MgTe (magnesium telluride) (space group No. 186), at p = 1.5 GPa by HSE06@PBE → computed band gap 3.3 eV; vs measured: MgTe (phase not stated) at ambient pressure: band gap 3.49 eV
ScLaO3 (space group No. 155) by DFT-LDA (remark: doubtful: it includes the strain energy of another functional's geometry) → formation energy -3.7 eV/atom
ordered Ga0.5Al0.5P (space group No. 115), -2.4% equibiaxial strain in (100), other strain components zero by r²SCAN+D3(BJ) → hole mass (harmonic mean over directions) 0.304 m_e
2H-tungsten disulphide (space group No. 194), (0001) plane strained biaxially by -1.5% by rVV10 (remark: without LO-TO splitting) → highest zone-center phonon frequency 425 cm-1; vs measured: WS2 (P63/mmc): highest zone-centre phonon 438 cm⁻¹ (at 300 K, by infrared reflectance, on a pressed pellet)
BaYbPBr (space group R3m) by HSE06 hybrid DFT (remark: 4f levels left out) → computed smallest direct gap 2.173 eV
ordered BaZr0.5Ti0.5O3 (space group No. 123), at p = 2 GPa by DFT (PBEsol) → volume 14 Å³/atom
Fe2Co3Ni3 (space group P4mm) by EAM (force field) → shear modulus (Hill average) 60.44 GPa, Young's modulus (Hill average) 161.1 GPa, elastic constant C11 193.9 GPa, elastic constant C12 143.8 GPa, elastic constant C13 143.5 GPa, elastic constant C33 193.0 GPa
HfSn3O8 (space group No. 12), (001) plane strained biaxially by +2.4% by HSE06@PBE → computed band gap 3.5 eV
RuNiSi4 (space group No. 123) by LAK → density of states within about 0.2 eV of the Fermi level 0.362 states/eV per atom
ordered Ga0.4Al0.6P0.4As0.6 (space group No. 8), (001) plane strained biaxially by +3.6% by DFT (PBE) → volume 23 Å³/atom
Ni2CuInBi (space group P3m1) by DFT (PBEsol) → volume 17 Å³/atom
defect chalcopyrite mercury thiogallate (space group No. 82) by DFT (PBEsol) → volume 22 Å³/atom; vs measured: volume 22.21 Å³/atom (diffraction)
FeSb2 (space group Pnnm) by DFT (PBEsol) → density 8.585 g/cm³, mean distance to the nearest neighbour 2.525 Å, lattice constant a 5.776 Å, lattice constant b 6.428 Å, lattice constant c 3.119 Å, mean distance from the Fe site to its 6 nearest neighbours 2.542 Å; vs measured: density 8.27 g/cm³ (seinajokite, marcasite type), a = 5.821, b = 6.51, c = 3.167 Å (marcasite, 20 K, synchrotron powder XRD, on the paper's own axes)
ordered GaTe0.5S0.5 (space group No. 166) by DFT (PBEsol) → density of states within about 0.2 eV of the Fermi level 0.421 states/eV per atom, mean Fermi velocity 8.536 10⁵ m/s
FeCoNi (space group No. 156), uniaxial strain ε = -1.5% along [0001] by MEAM (force field) → volume 11 Å³/atom
NaCuO (space group I4/mmm), -1.5% uniaxial strain along [100] by DFT (PBE) → computed smallest direct gap 1.359 eV